Computed values

compound	space group	case	lab value	theory	remark	result
hexagonal Li3P	-	+1% biaxial strain in the (11-20) plane, other dimensions held	-	GGA-PBEsol	-	lowest Γ-point phonon frequency excluding acoustic modes (imaginary reported as negative) 125.5 cm^-1
rhombohedral NaAsSe2	R-3m	-	-	PET-OMat-S (machine-learned potential)	-	formation energy from the elements -0.51 eV atom⁻¹
Sr3HfSn2O9	Cmmm	at 2 GPa	-	LDA	-	mean atomic volume 13.0 Å³/atom
In5AlP5As	P3m1	+2.4% uniaxial strain along [1-100]	-	PET-OMAD-S (machine-learned potential)	-	mean atomic volume 25.2 Å³/atom
PtNiTe2	R3m	+0.75% biaxial strain in the (0001) plane	-	LDA	-	computed band gap 0.00 eV
ZnO	-	+1.5% biaxial strain in the (0001) plane	unstrained ZnO (P63mc): highest zone-centre phonon 551.7 cm⁻¹ (single crystal, 10 K, inelastic neutron scattering)	Tersoff (force field)	without LO-TO splitting	top zone-centre optical mode 649 cm^-1
anatase (TiO2)	-	-	volume 11.37 Å³/atom (298 K, diffraction)	PET-OMat-S+D3(BJ) (machine-learned potential)	-	mean atomic volume 11.5 Å³/atom
monoclinic W3MoS2Se6	Pm	+1.5% uniaxial strain along [010]	-	MACE-MPA-0+D3(BJ) (machine-learned potential)	-	energy relative to the unstrained structure 2.732 meV atom⁻¹; uniaxial tensile stress (negative in compression) 2.858 GPa
orthorhombic Sr2ZrTiO6	Pmm2	at 6 GPa	-	GGA-PBEsol	-	effective mass of electrons 1.38 m_e
cubic RbCdF3	Pm-3m	-	-	vdW-DF	-	mean atomic volume 18.8 Å³/atom
monoclinic GeSi5N8	Pm	+2% uniaxial strain along [010]	-	GGA-PBE	-	longest Ge–neighbour distance in the first coordination sphere 1.848 angstrom; average transverse strain -0.366 %
yuanjiangite (AuSn)	-	+2% uniaxial strain along [11-20], other dimensions held	-	r²SCAN	without LO-TO splitting	top zone-centre optical mode 153 cm^-1